DFT results

ReMoS2Te2 (space group P-6m2), at 3 GPa
functional: PBE+D3(BJ)
volume: 19.8 Å³ per atom

tetragonal CaCl2, at 6 GPa
functional: SCAN
volume: 24.9 Å³ per atom
experiment: CaCl2 (Pnnm) at ambient pressure: volume 28.09 Å³/atom (diffraction)

Sn2AuSb2 (space group P-3m1), at 2 GPa
functional: DFT (PBEsol)
volume: 23.9 Å³ per atom

Ga2YN3 (space group Cm), at 5 GPa
functional: DFT (PBE)
volume: 13.5 Å³ per atom

AuCo2 (space group P6_3/mmc), at 6 GPa
functional: DFT (PBEsol)
volume: 12.6 Å³ per atom

beta-V2Zn2O7 (space group C2/m), biaxial ε∥ = +2%, (010) plane
functional: SevenNet-l3i5 (machine-learned potential)
volume: 12.9 Å³ per atom
experiment: unstrained V2Zn2O7 (C2/m): volume 12.71 Å³/atom (diffraction)

Al2YLaO6 (space group P4/mmm), at 1.5 GPa
functional: r2SCAN meta-GGA
volume: 10.3 Å³ per atom

AlB2-type TaB2 (space group P6/mmm)
functional: rSCAN
volume: 9.1 Å³ per atom
experiment: volume 8.98 Å³/atom (diffraction)

Na3OI (space group Pm-3m), -1.2% biaxial strain in the (001) plane
functional: RPBE
volume: 22.3 Å³ per atom

AlSc3O6 (space group Cm), +0.8% strain applied along the [010] axis
functional: DFT (PBE)
volume: 11.6 Å³ per atom

CoFe2Eu2Ge5 (space group Ibam)
functional: PBE+U
volume: 17.6 Å³ per atom

PbCsI3 (space group I4/mcm), +1.2% strain applied along the [100] axis
functional: DFT (PBEsol)
volume: 47.2 Å³ per atom
experiment: unstrained PbCsI3 (Pnma): volume 44.39 Å³/atom (293 K, diffraction)